Crystal	Space group	Case	measured	Theory	Result
orthorhombic S1 Te2 Zn3	No. 44	-	-	PET-MAD-S 1.6 (machine-learned potential)	ΔEf -0.7 eV atom⁻¹
hexagonal tungsten monohydride	No. 194	(0001) biaxial strain, ε = -4.5%	-	HISS+SOC	cell volume per atom 8 Å³/atom
cubic Mo3 Ni1	No. 223	-	-	MACE-MPA-0 (machine-learned potential)	ΔEf 0.0 eV atom⁻¹
Nb	Im-3m	-	bulk modulus = 170.2 GPa (298 K, isothermal)	PBEsol	bulk modulus 181 GPa
hexagonal Al1 In1 Sc4	No. 187	-	-	r2SCAN+SOC	cell volume per atom 22 Å³/atom
tetragonal Ba2 Bi1 N1 Sr1	No. 123	-	-	optPBE-vdW	softest optical mode frequency at q = 0 (negative if unstable) 16.40 cm^-1
wurtzite GaP	P63mc	-1.5% biaxial strain in the (11-20) plane	GaP (P63mc): band gap = 2.19 eV (nanostructure, film, 10 K, photoluminescence excitation)	DD-RSH-CAM	computed lowest direct bandgap 2.076 eV
B20 cobalt monosilicide	No. 198	ε_[111] = -1.5%, uniaxial	-	GFN1-xTB (tight binding)	softest optical mode frequency at q = 0 (negative if unstable) 165.5 cm^-1